{"compound": "O2Ti", "space_group": "#20", "method": "DFT-PBE", "calculated electronic band gap [eV]": 3.25, "measured": "O2Ti (anatase, I41/amd): band gap 3.2 eV"}
{"compound": "BGaN2", "space_group": "#160", "system": "at 5 GPa", "method": "LDA (VWN)", "calculated electronic band gap [eV]": 2.82}
{"compound": "CdMgO3Zn", "space_group": "#8", "system": "+1.5% biaxial strain in the (001) plane", "method": "DFT (LDA)", "volume per atom [Å^3/atom]": 13.1}
{"compound": "GeO6SiW", "space_group": "#3", "system": "-2% biaxial strain in the (001) plane", "method": "DFT (LDA)", "calculated electronic band gap [eV]": 0.28}
{"compound": "CoCu2Pt", "space_group": "#99", "method": "vdW-DF-C09", "magnetic moment per atom [μ_B/atom]": 0.46}
{"compound": "O6Sr2TiZr", "space_group": "#123", "system": "P4/mmm order with 33% unlike pairs", "method": "DFT-PBEsol", "energy relative to the Fm-3m ordering [meV/atom]": 22.57}
{"compound": "3R-MoS2", "space_group": "#160", "system": "+2.4% uniaxial strain along [11-20], other dimensions held", "method": "PBE+D3(BJ)", "remark": "doubtful", "electron band mass [m0]": 0.68, "measured": "MoS2 (P63/mmc): electron mass 0.85 m_e (approximate, electron-doped surface layer, density of order 1e13 cm-2, ARPES)"}
{"compound": "S2Se2TaW", "space_group": "#156", "method": "PBE+D3(BJ)", "crystal density [g/cm³]": 8.418, "mean nearest-neighbour (NN) spacing [Å]": 2.480, "a-axis lattice constant [Å]": 3.290, "c [Å]": 12.35, "average distance from the W site to its 6 nearest neighbors [Å]": 2.486}
{"compound": "CPbSnV", "space_group": "#25", "method": "PET-MAD-S 1.6 (machine-learned potential)", "remark": "without LO-TO splitting", "highest optical phonon frequency at Γ [1/cm]": 668}
{"compound": "HfWC2", "space_group": "R-3m", "method": "DFT-PBEsol", "volume per atom [Å^3/atom]": 11.1}
{"compound": "TiMo6", "space_group": "Fmmm", "system": "-2.4% biaxial strain in the (010) plane, other dimensions held", "method": "DFT (LDA)", "D(E) averaged from about 0.2 eV below to about 0.2 eV above E_F [states/eV per atom]": 0.663}
{"compound": "MgO", "space_group": "P42/mnm", "method": "r2SCAN+D3(BJ)-ATM", "volume per atom [Å^3/atom]": 12.2, "measured": "MgO (Fm-3m): volume 9.44 Å³/atom (diffraction)"}
{"compound": "AlIn4NP4", "space_group": "#160", "method": "PBEsol+D3", "remark": "doubtful: it includes the strain energy of another functional's geometry", "heat of formation [eV atom⁻¹]": -0.12}
{"compound": "wurtzite InP", "system": "-3% biaxial strain in the (11-20) plane", "method": "PBE+D3", "electron band mass [m0]": 0.07, "measured": "InP (P63mc): electron mass 0.078 m_e (nanostructure, along c, magneto-photoluminescence up to 29 T)"}
{"compound": "AuSb2", "space_group": "#205", "method": "DFT-r2SCAN", "remark": "without LO-TO splitting", "highest optical phonon frequency at Γ [1/cm]": 161}
{"compound": "Si5WZr4", "space_group": "#166", "method": "PET-MAD-S 1.6 (machine-learned potential)", "bulk modulus K [GPa]": 131}
{"compound": "AgB2CoY", "space_group": "#119", "method": "PET-OMat-S (machine-learned potential)", "volume per atom [Å^3/atom]": 12.8}
{"compound": "FeNiPdPt", "space_group": "#47", "method": "SevenNet-l3i5 (machine-learned potential)", "bulk modulus K [GPa]": 172}
{"compound": "ZnSiSb2", "space_group": "R3m", "system": "on the lattice of ZnSiBi2", "method": "SCAN", "D(E) averaged from about 0.2 eV below to about 0.2 eV above E_F [states/eV per atom]": 0.238, "avg. Fermi velocity v_F [10⁵ m/s]": 4.112}
{"compound": "t-HfO2", "system": "-0.5% biaxial strain in the (001) plane", "method": "SCAN", "strain energy [meV/atom]": 1.362, "average in-plane stress (tensile positive) [GPa]": -3.248}
{"compound": "CrTi3ZrN5", "space_group": "I4mm", "method": "DFT-PBEsol", "volume per atom [Å^3/atom]": 9.8}
{"compound": "HgS2Zn", "space_group": "#186", "method": "DFT (LDA)", "heat of formation [eV atom⁻¹]": -0.57}
{"compound": "fluorite-type CoSi2", "space_group": "#225", "system": "-1.5% biaxial strain in the (111) plane", "method": "DFT-r2SCAN", "volume per atom [Å^3/atom]": 12.3, "measured": "unstrained CoSi2 (Fm-3m): volume 12.87 Å³/atom (diffraction)"}
{"compound": "HfN2V", "space_group": "#187", "system": "-1.2% biaxial strain in the (0001) plane", "method": "PET-OMat-S (machine-learned potential)", "remark": "without LO-TO splitting", "highest optical phonon frequency at Γ [1/cm]": 666}
{"compound": "As5K3O9", "space_group": "#157", "method": "DFT-PBE", "heat of formation [eV atom⁻¹]": -1.44}
{"compound": "Al2GaSb3", "space_group": "#44", "method": "HSE06@PBE", "calculated direct band gap [eV]": 1.335}
{"compound": "HfO9Pb3SnZr", "space_group": "#156", "method": "MACE-MPA-0 (machine-learned potential)", "bulk modulus K [GPa]": 124}
{"compound": "Ta2Mo4CN5", "space_group": "P3m1", "system": "+2% biaxial strain in the (0001) plane", "method": "DFT-PBEsol", "D(E) averaged from about 0.4 eV below to about 0.4 eV above E_F [states/eV per atom]": 0.414}
{"compound": "O5SnW", "space_group": "#31", "method": "PET-OMAD-S (machine-learned potential)", "volume per atom [Å^3/atom]": 14.1}
{"compound": "NbAgSi2", "space_group": "P4/nmm", "method": "PET-OMAD-S (machine-learned potential)", "frequency of the lowest Γ-point optical mode (negative values denote imaginary frequencies) [1/cm]": 32.89}
{"compound": "CoMnTe2", "space_group": "#164", "method": "DFT-PBE", "remark": "doubtful", "crystal density [g/cm³]": 7.622, "a-axis lattice constant [Å]": 4.156}
{"compound": "MnPd2", "space_group": "#62", "system": "+1.5% uniaxial strain along [001], other dimensions held", "method": "DFT-PBEsol", "mean nearest-neighbour (NN) spacing [Å]": 2.667, "shortest Pd–neighbor distance in the first coordination shell [Å]": 2.656, "longest Pd bond length in the first coordination shell [Å]": 2.789}